wurtz-kesterite Li2ZnSnSe4
functional: r2SCANh
atomic volume: 24.8 Å³ per atom
experiment: volume = 24.45 Å³/atom (296 K, diffraction)

SrIn2As2 in #194
functional: revPBE
bulk modulus B: 39 GPa

Fe2GeO4 in Fd-3m, on the r2SCAN+U structure
functional: G₀W₀@r2SCAN+U with spin-orbit coupling
theoretical E_gap: 1.97 eV
experiment: optical gap = 2.3 eV (spinel, single crystal, approximate, optical absorption edge)

MnSiO3 clinopyroxene
functional: MS2
ΔHf: -2.33 eV atom⁻¹
experiment: MnSiO3 (rhodonite, P-1): formation enthalpy = -1319 kJ/mol (298.15 K)